compound, symmetry, case, expt., theory, remark, volume [A^3/atom]
Mo2ZrN3, "P6_322, no. 182", biaxially strained by -1.2% in the (11-20) plane, -, LDA, -, 10.2
Hg7Mo, "Fm-3m, no. 225", -, -, PET-OMat-S (machine-learned potential), -, 22.1
Al2In3As2Sb3, "Imm2, no. 44", biaxially strained by -2.25% in the (001) plane, -, PBE, -, 30.2
TiCdPAs, "R3m, no. 160", biaxially strained by +2% in the (0001) plane, -, PBEsol, -, 24.3
ZnPdMg4, "C2/m, no. 12", -1% strain applied along the [010] axis, -, SevenNet-l3i5 (machine-learned potential), doubtful: it relaxed to a cell whose proportions differ from the given one's by over 8%, 18.9
Hf2N2Te, "P-3m1, no. 164", -, -, SevenNet-0 (machine-learned potential), -, 16.4
ordered AlP0.5As0.5, "Cm, no. 8", -, -, AM05, -, 22.0
In2B3N5, "Fmm2, no. 42", at 0.5 GPa, -, vdW-DF-cx, -, 11.2
ordered Zn0.5Hg0.5I2, "P-4m2, no. 115", -, -, r2SCAN+rVV10, -, 37.9
AlB3N4, "P-6m2, no. 187", at 0.5 GPa, -, PBE+D3(BJ), -, 10.5
TaC, "P6_3/mmc, no. 194", wurtzite-type initial configuration, TaC (Fm-3m): volume = 11.04 Å³/atom (diffraction), revPBE, -, 13.3
AlScO3, "R32, no. 155", biaxially strained by -1.5% in the (10-10) plane, "unstrained AlScO3 (Pnma): volume = 9.30 Å³/atom (293 K, diffraction)", PBE, -, 10.1
normal spinel TiMg2O4, -, at 10 GPa, -, rigid-ion Morse (force field), -, 10.2
CrY2CaO6, "R-3, no. 148", at 4 GPa, -, PBEsol, -, 12.1
ordered TaAs0.5P0.5, "P-6m2, no. 187", +2% strain applied along the [11-20] axis, -, SevenNet-0 (machine-learned potential), -, 16.9
ZrHf2SiO8, "I-4m2, no. 119", -, -, SevenNet-l3i5+D3(BJ) (machine-learned potential), -, 12.1